Compound, Space group, measured, Method, Remark, Average volume per atom [Å³/atom]
GeSi3O8, #12, -, PBEsol, -, 8.3
wurtzite InP, P63mc, InP (F-43m): volume 25.41 Å³/atom (diffraction), PBEsol, -, 25.4
MoW2Re, Ama2, -, PBE, -, 15.9
α-LiBi, -, -, AM05, -, 23.6
CoAgCu, #156, -, MACE-MPA-0 (machine-learned potential), not the ground state, 13.8
Li4Mg3Bi, Im-3m, -, PBE, -, 20.5
IrWO5, Pm, -, PET-OMat-S (machine-learned potential), -, 13.6
L12 AlCu3, #221, -, PBE, -, 12.6
NaLiO, #216, -, PBEsol, -, 11.4
GdInN2, #166, -, PET-OMat-S (machine-learned potential), -, 14.3
Al2InGaSb4, #111, -, PBEsol, -, 30.4
Ga2PSb, #31, -, SevenNet-l3i5 (machine-learned potential), -, 24.8
Al3InP2As2, #6, -, PET-OMat-S+D3(BJ) (machine-learned potential), -, 22.7
LuFeGaO4, #8, -, PBE, -, 12.3
Zr2ScRu3P3, Amm2, -, LDA, -, 14.6
VSSe, P63mc, -, PBE+D3(BJ), -, 17.6
AlAs, -, volume 22.67 Å³/atom (diffraction), PBE, -, 23.6
CoNiSi, Pnma, -, PBEsol, -, 10.4
TaNbCN, #156, -, PBEsol, -, 10.7
CdHg4Te5, #119, -, SevenNet-l3i5 (machine-learned potential), -, 36.8
TaPb2SiGe4, P-42m, -, PBEsol, -, 26.8
LiPSe2, #9, -, PBE, -, 22.0
ZnHgB4C2Si2, #6, -, PET-MAD-S 1.6 (machine-learned potential), -, 13.1
CdZnSSe, P3m1, -, PBEsol, -, 23.5
KLiTa2O6, #146, -, MACE-MPA-0+D3(BJ) (machine-learned potential), -, 12.4
Mg2CdC3N6, #12, -, PET-MAD-S 1.6 (machine-learned potential), -, 11.6
GaInSb2, #156, -, LDA, -, 30.3
TiO2, #137, "TiO2 (P42/mnm): volume 10.39 Å³/atom (300 K, diffraction)", PBEsol, -, 9.7
MgCdTe2, #122, -, PBEsol, -, 33.8
GeSiO4, #31, -, PBEsol, -, 8.6
WPt3, #139, -, r2SCAN, -, 15.2
Ga2AlPAs2, #156, -, SevenNet-l3i5 (machine-learned potential), -, 22.6